Q: What does PBE, from the optical spectrum give for Cu2LiSc [Fm-3m] (wavelength: 633, thickness: 10)?
A: The intraband plasma energy ħω_p is 5.77 eV.

Task: estimate the PBEsol, from the optical spectrum result for CCd6Sc2Sn [R3m] (wavelength: 532, thickness: 10).
Answer: intraband plasma energy ħω_p 4.31 eV

Task: estimate the r2SCAN, from the optical spectrum result for SrCuZn [Pnma].
Answer: intraband plasma energy ħω_p 4.30 eV

Q: What does PBE, from the optical spectrum give for PdRu2Zr3 [P-3m1] (wavelength: 633, thickness: 10)?
A: The intraband plasma energy ħω_p is 4.09 eV.

Task: estimate the r2SCAN, from the optical spectrum result for Bi2Tl [P6/mmm].
Answer: intraband plasma energy ħω_p 7.69 eV

Task: estimate the PBEsol, from the optical spectrum result for CuGeNiSr [R3m] (wavelength: 633, thickness: 10).
Answer: intraband plasma energy ħω_p 4.91 eV

Task: estimate the r2SCAN, from the optical spectrum result for LiMg2Zn3 [P63/mmc].
Answer: intraband plasma energy ħω_p 6.44 eV

Q: What does r2SCAN, from the optical spectrum give for SrCaCu2 [P63mc]?
A: The intraband plasma energy ħω_p is 4.25 eV.

Q: What does r2SCAN, from the optical spectrum give for Hg2Mg15Sr2 [R-3m]?
A: The intraband plasma energy ħω_p is 3.82 eV.

Q: What does PBEsol, from the optical spectrum give for BaCuP2Zn [I-4m2] (wavelength: 633, thickness: 10)?
A: The intraband plasma energy ħω_p is 3.66 eV.

Q: What does r2SCAN+rVV10, from the optical spectrum give for Sc2H3Cl2 [R-3m]?
A: The intraband plasma energy ħω_p is 2.73 eV.

Task: estimate the r2SCAN, from the optical spectrum result for CIn6Sc2Sn [R-3m].
Answer: intraband plasma energy ħω_p 5.46 eV

Q: What does r2SCAN, from the optical spectrum give for Cd3Mg14Sr2 [R-3m]?
A: The intraband plasma energy ħω_p is 4.21 eV.

Task: estimate the r2SCAN, from the optical spectrum result for NiSiY [P-6m2].
Answer: intraband plasma energy ħω_p 5.21 eV

Task: estimate the PBE, from the optical spectrum result for Ca2Pt2Ge [Immm] (wavelength: 633, thickness: 10).
Answer: intraband plasma energy ħω_p 4.57 eV

Q: What does r2SCAN+rVV10, from the optical spectrum give for 2H-niobium(IV) selenide?
A: The intraband plasma energy ħω_p is 1.57 eV.
Experiment gives it a plasma energy of 2.71 eV (in the basal plane, conductivity sum rule to 8).